Within HISS+SOC, GaAcCaO4 (#107) (on the lattice of SrAcGaO4) is found to have a calculated energy band gap of 5.57 eV. Within DD-r2SCANH, Zn2AgInTe4 (I-42m) is found to have a calculated energy band gap of 1.63 eV. Within r2SCAN meta-GGA, SnGaMg2 (#139) is found to have a calculated energy band gap of 0.00 eV. scandium niobate (#141) (on the lattice of ScVO4) was studied in MN15-L, where its calculated energy band gap equals 4.56 eV. Experimentally, unstrained ScNbO4 (monoclinic wolframite-type, P2/c) has a band gap of 4.8 eV (powder, UV-vis diffuse reflectance). Within HSE06 hybrid DFT, ordered Hf1.5Zr0.5OS (#156) is found to have a calculated energy band gap of 0.00 eV. BaRbSb (#216) was studied in DFT-LDA, where its calculated energy band gap equals 0.99 eV. Within HSE06 hybrid DFT, WRb2O2F4 (#12) (on the lattice of K2WO2F4) is found to have a calculated energy band gap of 4.23 eV. Within r2SCAN+D3(BJ), ordered GeS0.5TeSe0.5 (#8) is found to have a calculated energy band gap of 0.52 eV. lithium gallium telluride (#156) was studied in rVV10, where its calculated energy band gap equals 0.00 eV. In the lab, LiGaTe2 (I-42d) shows a band gap of 2.41 eV. Al2Cs2P2S (#12) (+2% biaxial strain in the (001) plane, other dimensions held) was studied in HSE12s+SOC, where its calculated energy band gap equals 2.58 eV. CuNa2AsTe4 (#121) was studied in WC, where its calculated energy band gap equals 0.00 eV. ordered Ba0.5Sr0.5Sn2As2 (#10) was studied in r2SCAN+rVV10+SOC (remark: doubtful: so small a gap may close between the k-points), where its calculated energy band gap equals 0.02 eV. Within HISS, L12 Pd3Ti (-0.75% biaxial strain in the (111) plane) is found to have a calculated energy band gap of 0.00 eV. Y3Ru2In (P4/mmm) (-2% biaxial strain in the (110) plane) was studied in DFT (PBEsol), where its calculated energy band gap equals 0.00 eV. Zr2TiTe6 (P-3m1) was studied in HSE06+D3(BJ), where its calculated energy band gap equals 0.00 eV. Within HISS, boron phosphide (#187) (-3% uniaxial strain along [1-100]) is found to have a calculated energy band gap of 1.21 eV. As measured, unstrained BP (adamantine, F-43m) has a band gap of 2.0 eV (300 K). MoZrHf2C4 (#47) (on the lattice of Ti2ZrMoC4) was studied in DFT (PBEsol), where its calculated energy band gap equals 0.00 eV. KRhS2 (P-3m1) was studied in HSE06 hybrid DFT, where its calculated energy band gap equals 2.22 eV. chalcopyrite-type NaPN2 was studied in HSE06 hybrid DFT, where its calculated energy band gap equals 6.16 eV. ordered Zr0.2Ti0.8C (#87) was studied in HSE06 hybrid DFT, where its calculated energy band gap equals 0.00 eV. Within HSE06 hybrid DFT, Cu2SrGeS2Se2 (#5) is found to have a calculated energy band gap of 1.99 eV. BiRb2IO6 (#225) was studied in DFT-LDA, where its calculated energy band gap equals 1.18 eV. Within HSE06 hybrid DFT, ScLa2Y (I-4m2) is found to have a calculated energy band gap of 0.00 eV. PdVSi2 (#123) was studied in rSCAN, where its calculated energy band gap equals 0.00 eV. Within MS1, CuAu (#141) is found to have a calculated energy band gap of 0.00 eV. Within GW (G0W0 from r2SCAN), InHgPTe (#160) (on the lattice of HgInPSe) is found to have a calculated energy band gap of 0.51 eV. Ga4LuN5 (#87) was studied in HSE06 hybrid DFT, where its calculated energy band gap equals 2.43 eV. ordered In0.5Ga0.25Al0.25P (#160) (on the lattice of In2GaAlAs4) was studied in PBE0+SOC, where its calculated energy band gap equals 1.81 eV. When unstrained In0.5Ga0.25Al0.25P (alloy, F-43m) is measured, the band gap is 2.25 eV (disordered alloy, at direct-indirect crossover composition). Cd3BeS4 (#215) (+1% biaxial strain in the (001) plane) was studied in M08-HX, where its calculated energy band gap equals 4.81 eV. Within WC, PbSnMo (#46) is found to have a calculated energy band gap of 0.00 eV. Al4BNPAs3 (Cm) was studied in BLYP (remark: doubtful: the gap is so narrow that the bands may be crossed or inverted), where its calculated energy band gap equals 0.12 eV. Within HSE03, VInO2 (#166) (+1.5% shear strain between [0001] and [1-100]) is found to have a calculated energy band gap of 0.00 eV.